First-principles data

According to r2SCAN meta-GGA, 19H-SiC in P3m1 (+2% biaxial strain in the (10-10) plane) has a volume of 11 Å³/atom. Experiment gives unstrained SiC (P3m1) a volume of 10.34 Å³/atom (diffraction).
At the DFT-LDA level, Al₃BP₄ in P4̄3m, cubic shows a volume of 18 Å³/atom.